DFT results

In the lab, unstrained TiN (Fm-3m) shows a volume of 9.49 Å³/atom (diffraction). rock salt titanium nitride in Fm3̄m (+1.6% axial strain in the [001] direction) was studied in MEAM (force field), where its V/N equals 9.6 Å^3/atom.

As measured, unstrained AlCl3 (C2/m) has a volume of 22.09 Å³/atom (diffraction). Within PBE+D3(BJ), AlCl3 in C2/m (-2.4% biaxial strain in the (001) plane) is found to have a V/N of 21.5 Å^3/atom.

bismuth antimonide in Fm3̄m was studied in DFT (PBE), where its V/N equals 32.7 Å^3/atom.

C₄CrTi₂V in C2/m ((100) in-plane biaxial strain of +1.6%) was studied in GFN1-xTB (tight binding), where its V/N equals 8.7 Å^3/atom.

Within DFT (r2SCAN), Hf₃Pt₄Si in Pm is found to have a V/N of 17.8 Å^3/atom.

Within PBE+D3, ordered AlTe₀.₅Se₀.₅ in R3m is found to have a V/N of 28.6 Å^3/atom.

Experiment gives unstrained GaInO3 (P63/mmc) a volume of 11.42 Å³/atom (diffraction). GaInO₃ in R3̄ (-0.8% axial strain in the [0001] direction) was studied in SevenNet-0 (machine-learned potential), where its V/N equals 11.6 Å^3/atom.

Within DFT (r2SCAN), IrRu₂Ti in P4/mmm is found to have a V/N of 14.4 Å^3/atom.

Within DFT (PBEsol), ordered In₀.₅Ga₀.₅ in Pm3̄m is found to have a V/N of 22.0 Å^3/atom.

In the lab, SiO2 (C2221) shows a volume of 15.08 Å³/atom (diffraction). silica in C222₁ was studied in BKS (force field), where its V/N equals 14.8 Å^3/atom.

Within CHGNet 0.3.0+D3(BJ) (machine-learned potential), ordered Hf₀.₅Zr₀.₅O₂ in P2₁ ((001) in-plane biaxial strain of -3.6%) is found to have a V/N of 11.4 Å^3/atom.

Within DFT (PBE), Zr2TaMoC4 in C2/m (+3% biaxial strain in the (100) plane) is found to have a V/N of 12.3 Å^3/atom.

Measurements on unstrained In2Ge2O7 (C2/m) find a volume of 12.54 Å³/atom (diffraction). thortveitite-type indium germanate in C2/m (-2% axial strain in the [010] direction) was studied in PET-OMat-S (machine-learned potential), where its V/N equals 13.4 Å^3/atom.

Within DFT (PBEsol), ordered Pd₂Si₀.₅Ge₀.₅ in P6̄m2 (at 3 GPa) is found to have a V/N of 14.0 Å^3/atom.

PdPtSi₂ in Pmc2₁ ((001) in-plane biaxial strain of +1%) was studied in DFT (PBEsol), where its V/N equals 14.9 Å^3/atom.

Within BLYP, ordered Mg₀.₂Zn₀.₈S in R3m (at 16 GPa) is found to have a V/N of 18.4 Å^3/atom.